{"formula": "ZnCu2GeTe3S", "sg": "Cm, #8", "case": "+3.6% uniaxial strain along [010]", "xc": "PET-OMAD-S (machine-learned potential)", "volume [Å³ per atom]": 24.7}
{"formula": "As4Se5", "sg": "P21/m", "case": "at 1.5 GPa", "xc": "LDA", "volume [Å³ per atom]": 23.8}
{"formula": "AgInSe2", "sg": "R-3m", "xc": "MACE-MPA-0 (machine-learned potential)", "volume [Å³ per atom]": 23.1, "measured": "AgInSe2 (I-42d): volume = 27.27 Å³/atom (diffraction)"}
{"formula": "niobium(IV) carbide", "sg": "Cmcm, #63", "xc": "r²SCAN", "volume [Å³ per atom]": 12.4, "measured": "NbC (Fm-3m): volume = 11.16 Å³/atom (diffraction)"}